Compound	Symmetry	System	Method	Remark	Result	measured
TiSO5	Pnma	+1.6% biaxial strain in the (100) plane	GGA-PBE	-	volume 14.4 Å³/atom	unstrained TiSO5 (Pnma): volume = 12.95 Å³/atom (298 K, diffraction)
In2GaAl3P3As3	Cm	-	r²SCAN	-	lattice constant a 7.000 Å; lattice constant b 12.13 Å; lattice constant c 6.980 Å; density 4.148 g/cm³; mean distance to the nearest neighbour 2.417 Å; β of the conventional cell 109.5 °	-
Ca2Cd2O3S	P4/mmm	-	GGA-PBE	-	formation energy -1.85 eV/atom	-
ordered Ga0.5Al0.5P0.875As0.125	P3m1	uniaxial [0001] strain of -0.5%	PBE+D3	-	electron effective mass 0.33 m_e	-
Sr4Al2TaNbO12	I4/mmm	-	LDA	doubtful: it includes the strain energy of another functional's geometry	formation energy -3.60 eV/atom	-
ZrTa3Si4	Pm	-	SCAN	-	density of states within about 0.2 eV of the Fermi level 0.465 states/eV per atom	-
GaBAs2	P-4m2	-	GGA-PBE	-	calculated band gap 0.40 eV	-
ordered ZnS0.5Se0.5	P-4m2	under biaxial strain of +2.25% in the (001) plane	HSE06@PBE	-	calculated band gap 2.56 eV	-